formula  symmetry  measured  theory  cell volume per atom [Å³/atom]
LaGe  Pnma  LaGe (Cmcm): volume = 26.46 Å³/atom (diffraction)  GGA-PBEsol  25.9